First-principles data

MnPtAgGe (space group #216)
functional: LDA
density of states within about 0.2 eV of the Fermi level: 0.393 states/eV per atom
mean Fermi velocity: 5.075 10⁵ m/s
spin polarisation near the Fermi level: 5.28 %
largest spin moment on one atom: 3.547 μB

MnFePdNi5 (space group #123), (100) in-plane biaxial strain of +1.6%, no out-of-plane cell relaxation
functional: PBEsol
density of states within about 0.2 eV of the Fermi level: 0.711 states/eV per atom
spin polarisation near the Fermi level: -41.50 %
largest spin moment on one atom: 3.515 μB
mean in-plane stress, positive in tension: 6.685 GPa

kappa-Fe3AlC (space group #221), (110) in-plane biaxial strain of -2.25%, no out-of-plane cell relaxation
functional: PBE
density of states within about 0.2 eV of the Fermi level: 0.859 states/eV per atom
spin polarisation near the Fermi level: -60.87 %
largest spin moment on one atom: 1.062 μB

rock-salt CoH
functional: r2SCAN
density of states within about 0.2 eV of the Fermi level: 0.440 states/eV per atom
mean Fermi velocity: 4.029 10⁵ m/s
spin polarisation near the Fermi level: -58.95 %
largest spin moment on one atom: 1.493 μB
measured: ordered moment = 1.3 μB (powder, for Co)

ScAgC2 (space group #129)
functional: PBE
density of states within about 0.2 eV of the Fermi level: 0.219 states/eV per atom

Au5Bi (space group R32), +1.6% uniaxial strain along [1-100]
functional: LDA
density of states within about 0.2 eV of the Fermi level: 0.263 states/eV per atom

CoCuSi2 (space group Pmc21), +1.5% biaxial strain in the (001) plane
functional: PBEsol
density of states within about 0.2 eV of the Fermi level: 0.319 states/eV per atom
mean in-plane stress, positive in tension: 3.196 GPa

Lu4IrAuAg2 (space group #166), under uniaxial strain of -2.4% in the [0001] direction
functional: PBEsol
density of states within about 0.2 eV of the Fermi level: 0.558 states/eV per atom
energy relative to the unstrained cell: 5.331 meV/atom
uniaxial stress, positive in tension: -3.610 GPa

WMo2 (space group #164), (0001) in-plane biaxial strain of -0.5%
functional: r2SCAN
density of states within about 0.2 eV of the Fermi level: 0.498 states/eV per atom
mean Fermi velocity: 8.088 10⁵ m/s
energy relative to the unstrained cell: 1.451 meV/atom
mean in-plane stress, positive in tension: -2.444 GPa

MoSn2Te6 (space group #12)
functional: LDA
density of states within about 0.2 eV of the Fermi level: 0.628 states/eV per atom

TaHf2NbSi4 (space group #47)
functional: SCAN
density of states within about 0.2 eV of the Fermi level: 0.443 states/eV per atom

TiWAgCu2 (space group I4mm)
functional: r2SCAN
density of states within about 0.2 eV of the Fermi level: 0.834 states/eV per atom

ZrVCoSi2 (space group #119)
functional: PBE
density of states within about 0.2 eV of the Fermi level: 0.693 states/eV per atom
spin polarisation near the Fermi level: 6.79 %
largest spin moment on one atom: 0.869 μB

KGdRu2S6 (space group #123)
functional: PBE
density of states within about 0.2 eV of the Fermi level: 0.930 states/eV per atom
spin polarisation near the Fermi level: 3.19 %

BaZrAl6 (space group #123)
functional: PBE
density of states within about 0.2 eV of the Fermi level: 0.395 states/eV per atom

Zn3Se2Te (space group #164)
functional: r2SCAN
density of states within about 0.2 eV of the Fermi level: 0.198 states/eV per atom